Simulation summary

| crystal | symmetry | system | method | remark | magnetization M [μB per atom] | measured |
|---|---|---|---|---|---|---|
| cubic trimanganese silicide | Pm-3n | - | PBEsol+SOC | - | 0.41 | - |
| hexagonal Fe2LaGe | P63/mmc | - | DFT-HSE06 | - | 1.08 | - |
| tetragonal Cu2USi2 | I4/mmm | - | PBEsol+SOC | - | 0.40 | saturation moment per atom = 0.31 μB (single crystal, 4.2 K, magnetisation) |
| trigonal CuMnLi14O9 | P3 | (0001) in-plane biaxial strain of +1% | DFT-HSE06 | - | 0.24 | - |
| monoclinic TiSnVS6 | Cm | - | r2SCAN+D3(BJ) | - | 0.11 | - |
| Fe2Co2Pd3 | R3m | +2.4% biaxial strain in the (0001) plane | DFT-HSE06 | - | 1.64 | - |
| tetragonal NiCuDyGe2 | I-4m2 | - | MS0 | - | 0.97 | - |
| cubic Ga4Ir3Mn | Im-3m | - | DFT-r2SCAN | not the ground state | 0.35 | - |